Calculated properties

Task: estimate the r2SCAN+rVV10 result for Ni3AuSe (Pm-3m).
Answer: E_f 0.4 eV/atom

Q: What does LAK give for TaZrCoSi2 (C2/m)?
A: The density of electronic states g(E) within roughly 0.2 eV on either side of the Fermi level is 0.409 states/eV per atom.

Q: What does LDA give for Ta₂W₂S₇Te (P3m1)?
A: The density of electronic states g(E) within roughly 0.4 eV on either side of the Fermi level is 0.360 states/eV per atom.

Q: What does PBEsol give for Be₂SnGePAs₃ (P1)?
A: The direction-averaged hole mass mh (harmonic mean) is 0.195 m₀.

Q: What does r2SCAN give for NbSbTe (P4/nmm)?
A: The density of electronic states g(E) within roughly 0.2 eV on either side of the Fermi level is 1.020 states/eV per atom.

Task: estimate the HSE06 result for GdSH (P4/nmm) (P = 4 GPa).
Answer: largest local spin magnetic moment μ_spin 6.862 μB

Q: What does r2SCAN give for FeCo2Ni2 (R3m) (-1.5% biaxial strain in the (0001) plane)?
A: The net spin moment is 1.5 μ_B/atom.

Task: estimate the HISS result for UAsTe (P4/nmm).
Answer: net spin moment 0.7 μ_B/atom
Experimentally, UAsTe (I4/mmm) has a saturation moment per atom of 0.43 μB (magnetization).

Task: estimate the HSE06+D3(BJ) result for C₁₆Cl₈N₂ (P-1).
Answer: E_f 0.1 eV/atom

Q: What does PBEsol give for Sr3NbFe2O9 (P-3m1)?
A: The K0 is 150 GPa.

Q: What does rVV10 give for SbPS (P4/nmm)?
A: The density of electronic states g(E) within roughly 0.2 eV on either side of the Fermi level is 0.280 states/eV per atom.

Task: estimate the r2SCAN result for ZrNbSiGe (Pmmm).
Answer: density of electronic states g(E) within roughly 0.2 eV on either side of the Fermi level 0.536 states/eV per atom and Fermi velocity averaged over the Fermi surface 5.590 10⁵ m/s